First-principles data

compound & space group & system & theory & remark & result & measured \\
\hline
beta-beryllium monoxide & - & -0.5% (001) biaxial strain & PBEsol & - & mean atomic volume 7.1 Å³ per atom & unstrained BeO (P42/mnm): volume 6.97 Å³/atom (diffraction) \\
Mo$_{3}$Co$_{3}$Pt$_{2}$ & No. 25 & - & AM05+SOC & - & net magnetic moment μ 0.55 μB/atom & - \\
Ta$_{4}$InC$_{2}$As & No. 187 & - & PET-OMat-S (machine-learned potential) & without LO-TO splitting & ω$_{max}$(Γ) 653 cm^-1 & - \\
RuCoNiAl$_{3}$ & No. 164 & P$\bar{3}$m1-type order, 100% pairs of dissimilar atoms & PBEsol & - & mean atomic volume 12.1 Å³ per atom & - \\
V$_{2}$CS & No. 194 & - & HSE12s & - & elastic tensor component C$_{33}$ 393.7 GPa; elastic tensor component C$_{44}$ 135.1 GPa; Voigt-Reuss-Hill Poisson ratio ν$_{VRH}$ 0.344; longitudinal sound speed in the polycrystalline material 7.672 km/s; polycrystalline transverse sound velocity 3.743 km/s; θ$_{D}$ from elastic constants 561.7 K & - \\
MgCdZn$_{2}$S$_{4}$ & No. 160 & - & HSE06 & - & calculated bandgap energy 2.79 eV & - \\
ScInGa$_{2}$S$_{6}$ & No. 44 & - & r2SCAN & - & electron effective mass m* 0.19 mₑ & - \\
MnCo$_{5}$Al$_{4}$ & No. 123 & at 5 GPa & PBEsol & - & N(E) within ~0.2 eV of E$_{F}$ 0.503 states/eV per atom; spin polarisation in the vicinity of the Fermi level 52.15 %; largest on-site spin moment 2.613 μ_B & - \\
Cu$_{2}$Al$_{3}$ & No. 164 & uniaxial [1$\bar{1}$00] strain of +2.4%, laterally clamped & HSE06 & - & N(E) within ~0.2 eV of E$_{F}$ 0.201 states/eV per atom & - \\
KHgN3O6 & R3 & - & PBEsol & - & mean atomic volume 14.7 Å³ per atom & - \\
Ga6AlAsSb6 & R3m & at 4 GPa & OFR2 & - & N(E) within ~0.4 eV of E$_{F}$ 0.046 states/eV per atom & - \\
LaCoNb$_{2}$O$_{7}$Br & No. 123 & - & PET-OMat-S (machine-learned potential) & - & mean atomic volume 15.5 Å³ per atom & - \\